PBE gives NaLiTaNbO6 (R3) (+2.4% axial strain in the [0001] direction) a unit-cell parameter a of 5.320 Å, a cell parameter along the c axis of 15.65 Å, a calculated density of 5.190 g cm⁻³, an average nearest-neighbor distance of 1.972 Å, a shortest bond length from O to its first coordination sphere of 1.891 Å and a maximum first-shell O–neighbour separation r_max of 2.164 Å.
Measurements on GeSSe (α) find a density of 4 g/cm³. PBE+D3(BJ) gives GeSSe (P-3m1) a unit-cell parameter a of 3.497 Å, a cell parameter along the c axis of 11.73 Å, a calculated density of 4.910 g cm⁻³, an average nearest-neighbor distance of 2.493 Å, a shortest bond length from Se to its first coordination sphere of 2.542 Å and a maximum first-shell Se–neighbour separation r_max of 2.542 Å.
PBE predicts that TaRuCoAl (P4mm) has a unit-cell parameter a of 3.104 Å, a cell parameter along the c axis of 5.841 Å, a calculated density of 10.86 g cm⁻³ and an average nearest-neighbor distance of 2.615 Å.
r²SCAN predicts that GaAlNAs (R3m) ((0001) biaxial strain, ε = +0.75%) has a unit-cell parameter a of 3.617 Å, a cell parameter along the c axis of 17.76 Å, a calculated density of 4.595 g cm⁻³, an average nearest-neighbor distance of 2.063 Å, a shortest bond length from Al to its first coordination sphere of 1.871 Å and a maximum first-shell Al–neighbour separation r_max of 1.871 Å.
Experiment gives PbTiO3 (I4/m) a = 12.385, c = 3.82 Å (293 K, diffraction). Experiment gives PbTiO3 (P4mm) a density of 7.9 g/cm³ (single crystal). PBE predicts that pre-perovskite lead(II) titanate (I4/m) has a unit-cell parameter a of 12.70 Å, a cell parameter along the c axis of 3.794 Å, a calculated density of 6.584 g cm⁻³, an average nearest-neighbor distance of 1.928 Å and a minimum Pb–neighbor distance d_min of 2.256 Å.
PBEsol gives Na2La2Zr3O10 (I4/mmm) (at 2 GPa) a unit-cell parameter a of 4.011 Å, a cell parameter along the c axis of 29.98 Å, a calculated density of 5.215 g cm⁻³, an average nearest-neighbor distance of 2.094 Å and a mean first-shell distance ⟨R⟩ for the Zr site of 2.035 Å.
PBEsol predicts that TaZr2NbO8 (P-4m2) (at 2.5 GPa) has a unit-cell parameter a of 3.550 Å, a cell parameter along the c axis of 10.04 Å, a calculated density of 7.665 g cm⁻³, an average nearest-neighbor distance of 2.062 Å, a shortest bond length from Zr to its first coordination sphere of 2.064 Å and a maximum first-shell Zr–neighbour separation r_max of 2.345 Å.
PBEsol predicts that HfZrCN (R3m) (-3% biaxial strain in the (0001) plane) has a unit-cell parameter a of 3.144 Å, a cell parameter along the c axis of 16.20 Å, a calculated density of 10.62 g cm⁻³, an average nearest-neighbor distance of 2.249 Å, a shortest bond length from Hf to its first coordination sphere of 2.237 Å and a maximum first-shell Hf–neighbour separation r_max of 2.252 Å.
PBEsol gives CrPtO2 (C2/m) ((010) biaxial strain, ε = -1%) a unit-cell parameter a of 4.785 Å, a b-axis length of 2.934 Å, a cell parameter along the c axis of 6.240 Å, a calculated density of 10.90 g cm⁻³, an average nearest-neighbor distance of 1.955 Å and a shortest bond length from O to its first coordination sphere of 1.945 Å.
Experiment gives ScBO3 (R-3c) a = 4.754, c = 15.277 Å (powder, X-ray diffraction at ambient conditions) and a density of 3.45 g/cm³ (calcite type). PBEsol predicts that calcite-type scandium orthoborate has a unit-cell parameter a of 4.765 Å, a cell parameter along the c axis of 15.22 Å, a calculated density of 3.455 g cm⁻³, an average nearest-neighbor distance of 1.531 Å, a shortest bond length from O to its first coordination sphere of 1.384 Å and a maximum first-shell O–neighbour separation r_max of 1.384 Å.
PBE predicts that Ti2NbMoN4 (P3m1) (+1% uniaxial strain along [1-100]) has a unit-cell parameter a of 2.917 Å, a cell parameter along the c axis of 11.17 Å, a calculated density of 6.921 g cm⁻³, an average nearest-neighbor distance of 2.153 Å, a shortest bond length from Mo to its first coordination sphere of 2.150 Å and a maximum first-shell Mo–neighbour separation r_max of 2.173 Å.
PBEsol gives RhIr3O8 (Cmmm) a unit-cell parameter a of 6.327 Å, a b-axis length of 6.351 Å, a cell parameter along the c axis of 6.286 Å, a calculated density of 10.62 g cm⁻³, an average nearest-neighbor distance of 1.954 Å and a shortest bond length from Rh to its first coordination sphere of 1.964 Å.